crystal & symmetry & theory & bulk modulus B [GPa] & experiment \\
\hline
rhombohedral Bi2Se3 & R-3m & LAK & 27 & bulk modulus 32.9 GPa (powder, equation-of-state fit) \\
tetragonal zircon BiVO₄ & - & PBE0, Reuss's bound, as under hydrostatic pressure & 118 & BiVO4 (C2/c): bulk modulus 150 GPa \\
Er & P6₃/mmc, No. 194 & vdW-DF-cx & 46 & bulk modulus 41.1 GPa (measurement temperature between 1 and 300 K) \\
wurtzite InN & P6₃mc, No. 186 & rev-vdW-DF2 & 127 & bulk modulus 125 GPa (wurtzite, X-ray diffraction) \\
triclinic CuWO4 & P-1 & vdW-DF2 & 86 & bulk modulus 139 GPa (triclinic cuproscheelite, high-pressure powder x-ray diffraction) \\
NaNO2 & Imm2 & PET-MAD, Reuss's bound at 300 K, on a structure that the potential relaxed and DFT didn't & 22 & bulk modulus 21.9 GPa (single crystal, X-ray diffraction in a diamond anvil cell) \\
delta-AlO(OH) & Pmn2₁, No. 31 & DFT (r2SCAN) & 172 & bulk modulus 162.9 GPa (single crystal, Brillouin scattering) \\
dolomite CaMg(CO₃)₂ & - & PBE+D3, Reuss's bound, as under hydrostatic pressure & 89 & bulk modulus 94.9 GPa (dolomite, single crystal, 298 K, adiabatic) \\
layered perovskite Sr₂RuO₄ & - & RPBE & 118 & - \\
PbFeO(BO₃) & Pnma, No. 62 & revPBE, Reuss's bound, as under hydrostatic pressure & 29 & - \\
zircon-type DyVO₄ & - & rVV10 & 136 & bulk modulus 140 GPa (from the elastic constants) \\
skutterudite CoAs₃ & - & OFR2 & 130 & bulk modulus 101 GPa (skutterudite) \\